Task: estimate the GGA-PBE result for HfAl₂CaO₆ (Imm2, no. 44) (at a pressure of 4 GPa).
Answer: mean electron effective mass 1.12 m_e

Q: What does r²SCAN give for GaAl5P6 (Cm)?
A: The density is 2.643 g/cm³, the mean distance to the nearest neighbour is 2.367 Å, the lattice constant a is 16.85 Å, the lattice constant b is 3.868 Å, the lattice constant c is 7.735 Å and the β of the conventional cell is 103.3 °.

Q: What does GGA-PBEsol give for lacunar spinel GaV₄S₈ (F-43m, no. 216) ((110) in-plane biaxial strain of -0.8%)?
A: The density of states within about 0.4 eV of the Fermi level is 0.528 states/eV per atom, the spin polarisation near the Fermi level is 5.17 %, the largest spin moment on one atom is 1.029 μB, the energy relative to the unstrained cell is 1.561 meV/atom and the mean in-plane stress, positive in tension is -1.296 GPa.
Measurements on unstrained GaV4S8 (rhombohedral lacunar spinel, R3m) find an ordered moment of 0.22 μB (for V, 1.5 K, powder neutron diffraction).

Task: estimate the LDA (VWN) result for AuLiB₂C₂ (P-3m1, no. 164).
Answer: density of states within about 0.2 eV of the Fermi level 0.269 states/eV per atom